DFT results

crystal; symmetry; case; method; remark; calculated band-gap energy [eV]; lab value
ordered Mg0.2Hg0.8S; I-4, No. 82; uniaxial strain ∥ [110]: +3%; GGA-PBEsol; doubtful: the gap is so narrow that the bands may be crossed or inverted; 0.13; -
Sb2SeTe2; -; two-dimensional crystal, biaxial in-plane strain ε = +1.5%; GGA-PBEsol; -; 0.66; -
NiSBr; -; two-dimensional crystal, +6% uniaxial strain along the shortest lattice vector; rSCAN; -; 0.00; -
zirconium silicon sulfide (ZrSiS); P4/nmm, No. 129; uniaxial strain ∥ [100]: -0.8%; HSE06; -; 0.00; unstrained ZrSiS (tetragonal layered, P4/nmm): band gap 0 eV (metallic, no gap)
Fe3Co3Zn2C2; P4mm, No. 99; -; WC; -; 0.00; -
monoclinic silver(I) carbonate; -; +1.5% biaxial strain parallel to (100); HSE06@PBE; -; 1.78; unstrained Ag2CO3 (monoclinic, P21/m): band gap 2.5 eV
In2GeSiO7; Cm, No. 8; -; GGA-PBE; -; 2.61; -
Y2Sc2GaN5; R3m; -3% biaxial strain in the (0001) plane; MS2; -; 0.50; -
ordered Ba0.5Sr0.5TiO3; P4mm, No. 99; -1.6% biaxial strain parallel to (001); PBE0+D3(BJ)-ATM; -; 4.13; Ba0.5Sr0.5TiO3 (alloy, Pm-3m): optical gap 3.05 eV (film, spin-coated at 5500 rpm on Si(100), annealed 850 C, reflectance Tauc plot)
MoSeTe; P-6m2; +1.2% biaxial strain in the (0001) plane; HSE03; -; 0.66; -
rutile titania; -; -1.5% biaxial strain parallel to (110); HSE06; -; 3.45; unstrained TiO2 (rutile, P42/mnm): band gap 3.1 eV (bulk)
barium dititanate (BaTi2O5); C2/m, No. 12; +3% biaxial strain parallel to (001); GGA-PBE; -; 1.71; unstrained BaTi2O5 (C2): band gap 3.4 eV (single crystal, optical absorption edge)
ordered Hf0.25Zr0.75O2; Pmm2, No. 25; -; GGA-PBEsol; -; 4.09; -
Li3ZnSn; R3m, No. 160; uniaxial strain ∥ [0001]: +3.6%; GGA-PBE; -; 0.00; -
Pb2TiSnO6; P4mm, No. 99; -; GW (G0W0@PBE); -; 2.44; -
MnFePd6; Fm-3m, No. 225; +3% biaxial strain in (001), no Poisson relaxation; r²SCAN; -; 0.00; -